formula	symmetry	theory	remark	theoretical lowest direct bandgap [eV]	expt.
NaCuZrSe3 (sodium copper zirconium selenide)	Pnma	DFT-r2SCAN	-	0.51	optical gap 1.0 eV (at an unstated temperature, by diffuse reflectance, on a powder)
CsCa(N3)Cl2	P2/m	DFT-HSE06	-	5.68	-
La3CuSnS7	P63	DFT-HSE06	-	2.90	-
Zn2Si2O3(BO3)2	P2_1	DFT-HSE06	-	6.00	-
Ba2ZnAs2 (barium zinc arsenide)	Ibam	DFT-HSE06	-	1.32	-
ZrNCl (zirconium nitride chloride)	R-3m	DFT-HSE06	-	3.17	smallest direct gap 3.4 eV (at an unstated temperature, by optical absorption)
Li5NdB16O28	P1	DFT-r2SCAN	4f levels left out	5.23	-
Ba2ZnCl6 (barium zinc chloride)	I4/mmm	r2SCAN+rVV10	-	4.49	-